First-principles data

Experiment gives SnO2 (P42/mnm) a band gap of 3.8 eV (rutile, powder, UV-vis-NIR diffuse reflectance). At the DFT (PBEsol) level, rutile tin dioxide shows a calculated band gap of 0.92 eV.
According to DFT (PBEsol), Mg2Sc2Ni [I4/mmm] (+1% biaxial strain in the (001) plane) has a density of states within about 0.2 eV of the Fermi level of 0.545 states/eV per atom, an energy relative to the unstrained cell of 1.110 meV/atom and a mean in-plane stress, positive in tension of 1.042 GPa.
According to DFT (r2SCAN), YZr3N4 [Pm-3m] has a volume of 12.6 Å³ per atom.
At the PET-OMat-S (machine-learned potential) level, Hg3MgSSe3 [Pm] shows an energy of formation of -0.45 eV per atom.
According to BEEF-vdW, Ga2SeTeS [Cc] has a volume of 27.6 Å³ per atom.
At the rVV10 level, ScFBrI [R3m] (remark: doubtful) shows a hole mass (harmonic mean over directions) of 0.595 m_e.
At the mBJ level, SrCa3Te2S2 [Cmmm] (biaxially strained by +1.5% in the (001) plane, cell otherwise fixed) shows a calculated band gap of 2.53 eV.
At the PET-OMat-S (machine-learned potential) level, Zn3Y6Al2In [Immm] shows an energy of formation of -0.43 eV per atom.